## Hf2Y2O7 pyrochlore
r2SCAN results
computed band gap: 3.76 eV

## orthorhombic Cr2B
r2SCAN results
computed band gap: 0.00 eV
measured: band gap = 0 eV (a metal, no gap)

## rhombohedral InZnAsTe (R3m, no. 160)
HSE06 results
computed band gap: 0.94 eV

## Ba8Zr3Sb4O24 (I4/mmm)
evGW0 results
computed band gap: 5.90 eV

## monazite-type CaSO4
an optimally tuned hybrid results
computed band gap: 10.29 eV